Calculated properties

HSE06@PBE gives a sheet of Mg2H2O3 (+1.5% biaxial strain in its plane) an ionization potential of 5.16 eV.
PW91 predicts that LaLuO3 (lanthanum lutetium oxide) (space group R-3c) has a formation enthalpy of -3.52 eV atom⁻¹.
PET-OMat-S (machine-learned potential) predicts that NiIr2TiSi4 (space group Pm) has a lowest ω_opt(Γ) (< 0 if imaginary) of 81.29 cm⁻¹.
BKS (force field) gives SiO2 (silica) (space group P6_222) (-0.75% [0001] uniaxial strain) a volume per atom of 13.8 Å^3/atom. Measurements on unstrained SiO2 (P6222) find a volume of 13.23 Å³/atom (diffraction).
PBE predicts that CrMnP2 (space group P-3m1) has a volume per atom of 12.4 Å^3/atom.
PBE predicts that Ge3Si3N8 (space group Cc) has a calculated band gap of 3.12 eV.
PBEsol gives Ag5In3O4 (space group Cm) a shortest Ag nearest-neighbour distance of 2.025 angstrom and a longest center-to-vertex distance in the Ag coordination polyhedron of 2.135 angstrom.
HSE06@PBE predicts that Al2AsPO8 (space group I-4) ((001)-plane biaxial strain: +2.4%) has a calculated direct gap Eg,dir of 6.597 eV.
PET-OMAD-S (machine-learned potential) predicts that Pt2Bi (space group P4/nmm) (+0.5% biaxial strain in the (100) plane) has an energy relative to the unstrained structure of 0.077 meV atom⁻¹ and a mean in-plane stress σ∥ (positive = tensile) of 0.055 GPa.
r²SCAN gives Sn3In2Ag2Au3 (space group Pm) an a of 5.806 angstrom, a b lattice parameter of 4.106 angstrom, a cell length c of 9.942 angstrom, a crystallographic density Dx of 10.19 g/cm³, an average nearest-neighbour interatomic distance of 2.858 angstrom and a β angle of the conventional unit cell of 106.8 °.
PBEsol gives CdTlAg4La2 (space group P4/mmm) a formation enthalpy of -0.27 eV atom⁻¹.
PET-OMat-S (machine-learned potential) predicts that FeNi2Co (space group I-4m2) has a formation enthalpy of -0.03 eV atom⁻¹.
PET-OMAD-S (machine-learned potential) gives Cu2PbGeSe4 (space group I-4) (-4.5% biaxial strain in the (001) plane, other dimensions held) an energy relative to the unstrained structure of 39.81 meV atom⁻¹ and a mean in-plane stress σ∥ (positive = tensile) of -6.369 GPa.
r²SCAN predicts that BiTl2SbS4 (space group C2/m) has a calculated band gap of 0.26 eV.
PBE gives PbMnO2 (space group R-3m) a magnetic moment of 0.98 Bohr magnetons per atom.
PBE gives PbBiBa2N6 (space group C2/m) (cell parameters taken from Ba2BiPbO6) a DOS near EF (about ±0.2 eV) of 1.198 states/eV per atom.